Relaxed structures from a DFT study of Mo on Bi's site in Bi2Te3 (R-3m)

They can include metastable forms and reference structures, such as a clean host or a free molecule. Learned potentials proposed many of the starting structures, and made any amorphous part.

A periodic cell (Bi19MoTe30, charge -3), relaxed in DD-RSH-CAM with forces of up to 0.15 eV/Å left:
50
Lattice="-10.9873 3.8061 0 -2.1975 6.3435 -10.4599 -2.1975 -8.8809 -10.4599" pbc="T T T"
Bi -13.199 0 -18.861
Bi -8.768 -0.011 -18.891
Te -10.988 -1.265 -17.145
Te -6.599 -1.301 -17.135
Te -13.205 2.509 -17.132
Te -13.161 -2.44 -14.254
Te -4.361 -2.494 -14.249
Te -8.747 -2.445 -14.246
Te -10.911 1.28 -14.173
Te -6.538 1.324 -14.219
Te -8.873 5.037 -14.178
Te -13.148 5.142 -14.197
Bi -10.996 -3.769 -12.516
Bi -6.568 -3.82 -12.511
Bi -13.165 0.009 -12.472
Bi -8.769 0.008 -12.517
Bi -4.37 0.005 -12.501
Bi -11.009 3.792 -12.451
Bi -13.215 7.659 -12.496
Bi -6.654 3.789 -12.436
Te -8.8 -5.086 -10.477
Te -13.184 -5.049 -10.476
Te -10.962 -1.254 -10.471
Te -6.603 6.343 -10.478
Te -4.404 -4.943 -10.406
Te -6.441 -1.371 -10.369
Te -8.809 2.546 -10.396
Te -4.407 2.537 -10.443
Te -11.049 6.349 -10.414
Te -2.394 -1.325 -10.263
Mo -4.425 -2.612 -8.621
Bi -2.176 -6.327 -8.375
Bi -8.754 -2.557 -8.379
Bi -4.389 5.045 -8.403
Bi -8.803 5.079 -8.403
Bi -6.59 1.21 -8.327
Bi -2.248 1.244 -8.322
Bi -11.04 1.277 -8.348
Te -6.334 -3.741 -6.98
Te -2.551 -3.681 -6.928
Te -4.452 -0.471 -6.877
Te -6.615 3.753 -6.658
Te -8.832 -0.063 -6.634
Te -11.015 3.765 -6.628
Te -2.241 3.756 -6.622
Te -2.231 -1.206 -3.783
Te -4.393 2.548 -3.796
Te -8.778 2.622 -3.806
Bi -2.234 1.259 -2.078
Bi -6.674 1.267 -2.018
